When antiperovskite Li3OBr (Pm-3m) is calculated with GGA-PBE, the ΔH_f is -1.70 eV atom⁻¹.
We ran r²SCAN on Ni2Au7Ga3 (P4/mmm) and found that its elastic shear modulus is 22 GPa and its E-modulus is 63 GPa.
We ran HSE on Si2H5O(OH) (P2_1) and found that its calculated electronic band gap is 6.95 eV.
When KNiAuF6 (I-4m2) is calculated with r2SCAN+U, the density ρ is 4.68 g/cm³ and the E_compound − E_competing phases is 174 meV atom⁻¹.
We ran r2SCAN+U on alpha-PbO2-type MnF2 and found that its density ρ is 3.98 g/cm³ and its E_compound − E_competing phases is -225 meV atom⁻¹. In the lab, it shows a density of 3.99 g/cm³ (orthorhombic high-pressure phase (II), X-ray density, X-ray diffraction).
When C15 TaV2 (Fd-3m) is calculated with r²SCAN, the bulk modulus K is 208 GPa. When TaV2 (Fd-3m) is measured, the bulk modulus is 194 GPa (resonant ultrasound spectroscopy).
We ran HSEsol on KSnSb (P6_3mc) and found that its calculated electronic band gap is 0.74 eV. In the lab, KSnSb (P63mc) shows a band gap of 0.54 eV (powder, diffuse reflectance).
When Ra2SrUO6 (I4/m) is calculated with HSE, the calculated minimum direct band gap is 4.22 eV.